Simulation summary

We ran v2-sregTM on a sheet of TaTe5 (Cmcm) (2 layers) and found that its density of states N(E) averaged over approximately EF ± 0.2 eV is 0.439 states/eV per atom. When TiMnCo2 (P4/mmm) is calculated with LDA (VWN), the net spin moment is 1.2 μB per atom. When Nb substituting for Ta (site 2 of 2) in 6R-TaS2 (R3m) (25% Nb) is calculated with r2SCAN+rVV10, the density of states N(E) averaged over approximately EF ± 0.4 eV is 0.518 states/eV per atom. We ran DFT (r2SCAN) on a sheet of GeBiTe3 (P21/m) (1 layer) (remark: doubtful: it includes the strain energy of another functional's geometry) and found that its formation energy per atom is -0.1 eV/atom. When triclinic Co2Gd2B3C (P1) is calculated with DFT-PBEsol, the density of states N(E) averaged over approximately EF ± 0.4 eV is 0.584 states/eV per atom, the spin polarization near EF is -1.55 %, the maximum site-projected spin moment is 6.937 μB and the enthalpy of mixing ΔH_mix from the Cc end members GdCoC2 and GdCoB2 is 6.987 meV atom⁻¹. When a free-standing 2D crystal of monoclinic MnTe2S6 (C2/m) (1L) is calculated with r2SCAN+rVV10, the avg. NN distance rNN is 2.426 Å, the out-of-plane distance between the outermost atoms is 3.019 Å, the cell length a is 3.615 Å and the unit-cell parameter b is 19.70 Å. When perovskite AlTi3C is calculated with r2SCAN+SOC, the density of states N(E) averaged over approximately EF ± 0.4 eV is 0.637 states/eV per atom. When substitutional S on the N site (S_N) in orthorhombic Ta2CN (Cmc2_1) (sublattice concentration 1/8) is calculated with DFT-PBEsol, the density of states N(E) averaged over approximately EF ± 0.4 eV is 0.480 states/eV per atom. When orthorhombic Pb2AcNaSe3S (Imm2) is calculated with hybrid DFT (HSE06), the formation energy per atom is -1.3 eV/atom. When the (110) face of orthorhombic GaO (Imm2) (t_film = 11.5 Å) is calculated with hybrid DFT (HSE06) (remark: doubtful), the vacuum work function is 5.1 eV. When a free-standing 2D crystal of monoclinic TiZrHf2Se8 (C2/m) (layer count 2) is calculated with HSE12s, the E_vac − E_CBM is 5.2 eV. When a neutral vacant Ta site (Va_Ta) in orthorhombic Ta2Hf2C3N (Pmmm) (vs. pure elements, 32 atoms/cell) is calculated with mBEEF (remark: doubtful: it includes the strain energy of another functional's geometry), the defect formation energy is 3.6 eV. We ran PET-OMAD-S (machine-learned potential) on hexagonal MoW3C4 (P-6m2) and found that its elastic tensor component C44 is 255.3 GPa, its Hill-averaged Poisson ratio is 0.221, its polycrystalline longitudinal sound velocity is 6.971 km/s, its isotropic aggregate VS is 4.172 km/s and its Debye characteristic temperature from elastic data is 632.1 K. Measurements on SnO2 (Pbcn) find a band gap of 3.74 eV (film, optical transmission). We ran DD-RSH-CAM on substitutional Ti on the Sn site (Ti_Sn) in α-PbO2-type SnO2 (Pbcn) (sublattice concentration 1/8) and found that its computed largest energy gap near the Fermi level is 5.043 eV and its computed E_LUMO − E_HOMO is 5.043 eV. When tetragonal Cd4Rb2Cs2SbAs3 (I4mm) is calculated with hybrid DFT (HSE06), the formation energy per atom is -0.5 eV/atom. When cubic Ti3TaC4 (Pm-3m) is calculated with DFT-PBEsol, the density of states N(E) averaged over approximately EF ± 0.4 eV is 0.260 states/eV per atom. When orthorhombic IrRuZrSc (Imm2) is calculated with DFT (r2SCAN), the density of states N(E) averaged over approximately EF ± 0.4 eV is 0.316 states/eV per atom, the polycrystalline shear modulus in the Voigt-Reuss-Hill approximation is 88.03 GPa, the isotropic Young's modulus in the Voigt–Reuss–Hill (VRH) scheme is 228.3 GPa, the Hill-averaged Poisson ratio is 0.297, the polycrystalline longitudinal sound velocity is 5.385 km/s and the isotropic aggregate VS is 2.896 km/s. We ran HISS on substitutional Ni on the Si site (Ni_Si) (site 2 of 3) in beta′-Mg9Si5 (sublattice concentration 1/10) and found that its density of states N(E) averaged over approximately EF ± 0.4 eV is 0.162 states/eV per atom. When monoclinic AlY2LaC (P2/m) is calculated with r2SCAN+SOC, the density of states N(E) averaged over approximately EF ± 0.4 eV is 0.458 states/eV per atom. We ran DFT (r2SCAN) on substitutional Co on the Ag site (Co_Ag) in rock-salt AgCl (sublattice concentration 1/16) and found that its cell length a is 5.520 Å, its average distance from the dopant site to its 6 nearest neighbors is 2.547 Å and its ΔV_atom/V_atom is -1.316 %. When the (311) face of antifluorite Li2O (t_film = 9.7 Å) is calculated with DFT-PBEsol, the VBM depth below vacuum is 4.2 eV. When L12 TiAl3 (Pm-3m) is calculated with r2SCAN-L, the density of states N(E) averaged over approximately EF ± 0.4 eV is 0.554 states/eV per atom. When monoclinic As2S2O (C2) is calculated with PBEsol+D3(BJ), the electron effective mass m* is 0.39 m0. When the (100) face of tetragonal NiNb2 (I4/mcm) (t_film = 9.2 Å) is calculated with DFT-PBEsol, the vacuum work function is 3.8 eV. When monoclinic Ti6CN2O3 (C2/m) is calculated with HSE12, the density of states N(E) averaged over approximately EF ± 0.4 eV is 0.291 states/eV per atom. We ran HSEsol on Ba4SnTe3S12 (Pm) (remark: doubtful: it includes the strain energy of another functional's geometry) and found that its enthalpy of mixing ΔH_mix from the Pnma end members BaTeS3 and BaSnS3 is 37.28 meV atom⁻¹. When rhombohedral NbTa2VC4 (R3m) is calculated with DFT (r2SCAN), the average volume per atom is 11 A^3/atom. When orthorhombic V2ZnO6 (Amm2) is calculated with DFT-PBEsol (remark: doubtful), the harmonic mean of the directional hole effective masses is 1.651 m0. When a neutral Li interstitial (Li_i) in orthorhombic Ti2LaNaO6 (Pmn2_1) (40-site supercell) is calculated with hybrid DFT (HSE06) (remark: doubtful), the total spin moment per cell is 0.250 μB and the maximum site-projected spin moment is 0.034 μB. When CdHg3S3Se (P1) is calculated with DFT-PBEsol, the cell length a is 4.199 Å, the unit-cell parameter b is 7.276 Å, the c-axis lattice parameter is 8.044 Å, the density ρ is 7.048 g cm⁻³, the avg. NN distance rNN is 2.555 Å and the Hg–neighbour distance averaged over the 4 closest atoms is 2.578 Å. We ran B1WC on a neutral vacant O site (Va_O) (site 1 of 3) in orthorhombic MgO (Ibam) (48-site supercell) and found that its computed E_LUMO − E_HOMO is 2.378 eV. When substitutional Zr on the La site (Zr_La) in tetragonal Cu2La2O5 (P4_2/m) (sublattice concentration 1/8) is calculated with r2SCAN+SOC, the density of states N(E) averaged over approximately EF ± 0.4 eV is 0.356 states/eV per atom.